First-principles data

| Formula | Space group | Case | Method | Remark | Result | measured |
|---|---|---|---|---|---|---|
| CuInSn2O6 | Pmm2 | +2.4% uniaxial strain along [001] | DFT-LDA | - | density of states within about 0.2 eV of the Fermi energy 0.277 states/eV per atom; spin polarization ratio near the Fermi energy -64.32 %; maximum local spin moment 0.188 μB; strain-induced change in total energy 2.252 meV atom⁻¹; uniaxial normal stress (compression negative) 2.211 GPa | - |
| trigonal LiCuHBr | P3m1 | - | DFT (PBEsol) | - | calculated density 4.353 g/cc; avg. NN distance r_NN 2.029 Å; a 3.366 Å; c lattice constant 5.886 Å; ⟨d⟩ from the H site to its 4 NNs 1.942 Å | - |
| orthorhombic divanadium hydride (V2H) | C222 | under biaxial strain of -1.6% in the (100) plane | PET-MAD-S 1.6 (machine-learned potential) | - | mean atomic volume 9.6 Å³/atom | - |
| monoclinic Ta3Si3C5 | Cm | +3% (001) biaxial strain, out-of-plane dimension fixed | DFT (PBEsol) | - | density of states within about 0.4 eV of the Fermi energy 0.222 states/eV per atom; strain-induced change in total energy 34.43 meV atom⁻¹; mean in-plane normal stress in the tension-positive convention 16.22 GPa | - |
| lithiophilite (LMP) | - | - | DFT (PBEsol) | not the ground state | mean atomic volume 10.6 Å³/atom | volume = 10.81 Å³/atom (diffraction) |
| tetragonal ScPb2NbO6 | P4/mmm | - | r2SCAN meta-GGA | - | calculated density 7.982 g/cc; avg. NN distance r_NN 2.145 Å; a 4.062 Å; c lattice constant 8.171 Å; ⟨d⟩ from the Sc site to its 6 NNs 2.066 Å | - |
| trigonal Zn3SeTe2 | P3m1 | - | Stillinger-Weber (force field) | - | lowest zone-centre optic mode frequency (negative when imaginary) 29.77 cm-1 | - |
| trigonal NbWSSe3 | P3m1 | under biaxial strain of +3% in the (0001) plane | GFN1-xTB (tight binding) | - | mean atomic volume 18.8 Å³/atom | - |
| orthorhombic TlGaTi2S6 | Pmm2 | - | DFT (PBEsol) | doubtful | mean atomic volume 22.7 Å³/atom | - |
| WMoS2Se2 | - | 2D form, uniaxial strain ε_xx = +3.2%, x ∥ shortest lattice vector | HSE06 hybrid DFT | - | electron affinity (EA) 4.06 eV | - |
| HfSiO4 | I-4m2 | - | DFT (PBE) | - | calculated minimum direct energy gap 4.066 eV | - |
| cubic ScPb2TaSe6 | Fm-3m | - | DFT (PBEsol) | - | formation enthalpy -0.56 eV/atom | - |